Calculated properties

Crystal, Symmetry, Case, Functional, Volume [Å³/atom], expt.
AlGaAgRu, F-43m, -, MACE-MPA-0 (machine-learned potential), 14.6, -
barium silicide, P6/mmm, -, PBEsol, 24.2, volume 26.87 Å³/atom (diffraction)
YCuGe, P6₃mc, -, PBEsol, 18.3, -
phosphorus(III) fluoride, Ama2, under 1 GPa, LDA, 14.2, -
AgIrLa₂, P4/mmm, -, r²SCAN, 24.9, -
AuZr₄, I4/mmm, -, PBEsol, 21.0, -
Pd2AgS3, P-3m1, -, r²SCAN, 18.4, -
Zn₄Ag₂Au₄SrBa, C2/m, -, PBEsol, 20.7, -
YMgPd6, P4/mmm, -, SOGGA, 15.6, -
B2Cl3I3, P-6, at 1.5 GPa, rVV10, 29.6, -
Z phase (CrTaN), -, -, SCAN, 10.9, -
In2SiO, I-42d, -, PBEsol, 21.0, -
Hg₄CdSeTe₄, R3m, +3% (11-20) biaxial strain, SevenNet-l3i5 (machine-learned potential), 36.8, -
Zr₃S₂Te₄, P3m1, -, rVV10, 28.6, -
Nb₂ZrSi₂C₅, P3m1, -, MS-PBEl, 13.1, -
In₃CuP₂S₂, P-4m2, -, HSE12s, 23.6, -
MgBaO₂, P4/nmm, -, LDA, 14.6, -
CaGa2Si2, P-3m1, -, HSE06, 21.1, -
sodium hexafluorotantalate, Fm-3m, -, SCAN, 17.8, -
Pb₅SrTe₆, C2/m, +1.5% (010) biaxial strain, r²SCAN, 36.2, -
η-Ti₃N₂, -, -, HSE06, 11.0, -
CaSrS₂, P4/mmm, +3% (001) biaxial strain, r²SCAN, 26.8, -
Zn₆ScZrY₄, C2/m, -, HSE06, 21.6, -
In₄N₂AsSb, Pmm2, -, vdW-DF, 25.0, -